PBEsol gives Co1 Ir1 La1 in Imma (external pressure of 5 GPa) a V/N of 16.5 Å^3/atom.
PBEsol predicts that Pd2 Si2 U1 in I4/mmm has a V/N of 16.4 Å^3/atom. When it is measured, the volume is 17.67 Å³/atom (diffraction).
HSE06 gives Ga1 Ti1 Zn1 in P63/mmc a V/N of 15.2 Å^3/atom.
PBEsol gives Al6 Ir1 Pt1 Rh4 in P4/mmm a V/N of 13.4 Å^3/atom.
LDA gives Cs1 Sb1 Te2 in R3m a V/N of 37.3 Å^3/atom.
mBEEF predicts that TiAl4 in I4/m has a V/N of 15.8 Å^3/atom.
PET-MAD-S 1.6 (machine-learned potential) predicts that Hf3 N5 Ta2 in C2/m has a V/N of 11.3 Å^3/atom.
r2SCAN+rVV10 predicts that Al5 Cu2 Ni1 Rh2 in Cm has a V/N of 13.9 Å^3/atom.